revPBE predicts that RhSb<sub>2</sub>Se<sub>8</sub> in #2 (remark: doubtful: it includes the strain energy of another functional's geometry) has a formation energy of -0.03 eV atom⁻¹. PET-OMAD-S (machine-learned potential) gives AlGaIn₃N₆Sc in Cm a formation energy of -0.59 eV atom⁻¹. WC gives C<sub>12</sub>Si<sub>9</sub>TaZr<sub>2</sub> in #157 (remark: doubtful: it includes the strain energy of another functional's geometry) a formation energy of -0.08 eV atom⁻¹. PBE predicts that Co2AgCu in P4mm has a formation energy of 0.20 eV atom⁻¹. PBE+D3 predicts that a 2D sheet of rhombohedral In<sub>2</sub>S<sub>4</sub>Zn in #160 (1-layer slab) has a formation energy of -0.62 eV atom⁻¹. LDA predicts that willemite-II N<sub>4</sub>Si<sub>3</sub> has a formation energy of -1.42 eV atom⁻¹. Measurements on N4Si3 (P63) find a formation enthalpy of -828 kJ/mol (powder, 298.15 K, fluorine combustion calorimetry). PBE predicts that Co4HfZrSiGe3 in Amm2 has a formation energy of -0.53 eV atom⁻¹. MACE-MPA-0+D3(BJ) (machine-learned potential) gives BiSbSe<sub>2</sub>Te in #160 a formation energy of -0.29 eV atom⁻¹. PBE gives K2NO8I in I-4m2 (remark: doubtful) a formation energy of -0.32 eV atom⁻¹. SCAN predicts that PtSiZr in #62 (remark: doubtful: it includes the strain energy of another functional's geometry) has a formation energy of -1.37 eV atom⁻¹. PBEsol gives Pb<sub>6</sub>S<sub>3</sub>Se<sub>5</sub>Sn<sub>2</sub> in #6 a formation energy of -0.52 eV atom⁻¹. MACE-MPA-0 (machine-learned potential) gives AsMnW in #129 a formation energy of 0.07 eV atom⁻¹. MACE-MPA-0 (machine-learned potential) predicts that IrO<sub>4</sub>Pt in #65 has a formation energy of -0.77 eV atom⁻¹. PBEsol gives VRh2Sn in I4/mmm a formation energy of -0.43 eV atom⁻¹. MACE-MPA-0 (machine-learned potential) predicts that Ge<sub>3</sub>PbSi<sub>2</sub> in #44 has a formation energy of 0.16 eV atom⁻¹. LDA predicts that orthorhombic AgInS<sub>2</sub> (remark: doubtful: it includes the strain energy of another functional's geometry) has a formation energy of -0.50 eV atom⁻¹.